Simulation summary

We ran rSCAN on the (110) surface of LiAg2Ge (Fm-3m) (11.4 Å film) and found that its DOS within ~0.2 eV of E_F is 0.213 states/eV per atom.
When Sn2SiGe3 (P3m1, trigonal) is calculated with PBEsol, the a-axis length is 4.188 Å, the c is 10.29 Å, the mass density is 5.137 g/cm^3, the average nearest-neighbour interatomic distance is 2.517 Å and the minimum pair distance r_min (H atoms omitted) is 2.393 Å.
When a neutral Pb-site vacancy in B1 PbS (32-atom cell, Pb-rich) is calculated with LDA (remark: doubtful: it includes the strain energy of another functional's geometry), the formation energy is 2.74 eV.
When a vacancy-ordered double perovskite Cs2TeCl6(111) slab (6.0 Å film) is calculated with r2SCAN, the surface energy is 0.08 J m⁻².
When a P dopant on a C site (site 3 of 5) in SnSi4C5 (P3m1, trigonal) (1 in 15) is calculated with PBE+D3 (remark: doubtful: it includes the strain energy of another functional's geometry), the substitution energy E_sub is 1.47 eV.
We ran PBE0@PBE on the (100) surface of SnGeO4 (P-421m) (4.7 Å film) and found that its computed bandgap energy is 4.63 eV.
When a fluorite-type CoSi2(111) slab (9.2 Å film) is calculated with AM05, the DOS within ~0.2 eV of E_F is 0.655 states/eV per atom.
We ran HSE06@PBE on Ge2Si3 (C2/m) and found that its computed bandgap energy is 1.02 eV.
We ran MACE-MPA-0+D3(BJ) (machine-learned potential) on ThSe3 (P21/m) (remark: doubtful) and found that its arithmetic mean of the Voigt and Reuss shear moduli is 10.79 GPa, its E_Hill is 29.23 GPa and its Poisson's ratio (Voigt–Reuss–Hill average) is 0.355.
When Bi substituting for Mo (site 1 of 3) in Mo2SSe3 (P-6m2) (1 in 12) is calculated with LDA (remark: doubtful), the total magnetic moment per cell is 0.000 Bohr magnetons and the largest on-site spin moment is 0.000 Bohr magnetons.
When the (010) face of Nb-W-Mo compound Nb2WMo (Cmmm, orthorhombic) (4.5 Å film) is calculated with PET-MAD-S 1.6 (machine-learned potential), the surface energy is 2.66 J m⁻².
We ran PBEsol on the (010) face of TaNbAs4 (tantalum niobium arsenide) (Cm, monoclinic) (6.7 Å film) and found that its work function Φ is 4.60 eV.
When the (100) surface of Ta2Ga3 (P4/m) (15.8 Å film) is calculated with r2SCAN, the DOS within ~0.2 eV of E_F is 0.441 states/eV per atom.
When a W dopant on a Mo site in Li2ZrMoO6 (lithium zirconium molybdenum oxide) (R3, rhombohedral) (1 in 4) is calculated with r2SCAN, the computed width of the largest electronic gap close to E_F is 3.469 eV and the computed electronic gap between occupied and empty levels is 3.469 eV.
When BaScO2F (P4/mmm, tetragonal) is calculated with SevenNet-l3i5 (machine-learned potential), the arithmetic mean of the Voigt and Reuss shear moduli is 69.72 GPa, the E_Hill is 173.8 GPa, the C11 is 221.9 GPa, the C12 is 87.56 GPa, the C13 is 50.05 GPa and the C33 is 212.1 GPa.
We ran PBEsol on In6AlGaP8 (indium aluminum gallium phosphide) (Pm, monoclinic) and found that its mass density is 4.454 g/cm^3, its average nearest-neighbour interatomic distance is 2.471 Å, its a-axis length is 7.066 Å, its lattice parameter b is 4.084 Å, its c is 13.56 Å and its cell angle beta (conventional cell) is 100.0 °.
When Ge4Bi3SbTe10 (Pm, monoclinic) is calculated with revPBE, the harmonic mean of the directional hole effective masses is 0.395 m_e.
We ran PBE+D3(BJ) on SnGeSi2O8 (P1) and found that its formation energy from the elements is -2.15 eV atom⁻¹.
We ran PBE on a neutral Na antisite on the Au site in Na-Au compound NaAu2 (Fd-3m, cubic) (24-atom cell) and found that its DOS within ~0.4 eV of E_F is 0.255 states/eV per atom.
When a FeB-type TiSi(001) slab (5.0 Å film) is calculated with PBEsol (remark: doubtful: it includes the strain energy of another functional's geometry), the surface energy is 2.62 J m⁻².
As measured, Sn (Fd-3m) has a volume of 34.19 Å³/atom (diffraction). We ran r2SCAN on α-Sn and found that its volume is 35.4 A^3/atom.
When a Sn dopant on a Ga site in CdInGaSe4 (cadmium indium gallium selenide) (I-4, tetragonal) (1 in 5) is calculated with PBE (remark: doubtful: the moment doesn't fit the electron count, so bands are partly filled on this k-mesh), the computed width of the largest electronic gap close to E_F is 0.827 eV and the computed electronic gap between occupied and empty levels is 0.000 eV.
In the lab, ZrTiO4 (alloy, Pbcn) shows a band gap of 3.65 eV (diffuse reflectance at room temperature). We ran r2SCAN on ZrTiO4 (I-4m2) and found that its computed bandgap energy is 2.62 eV.
We ran r2SCAN+D3(BJ)-ATM on a neutral O vacancy (next to 1 Sn and 1 Ti) in Ba3SnTi2O9 (Cmm2) (30-atom cell, from the pure elements) and found that its formation energy is 4.58 eV.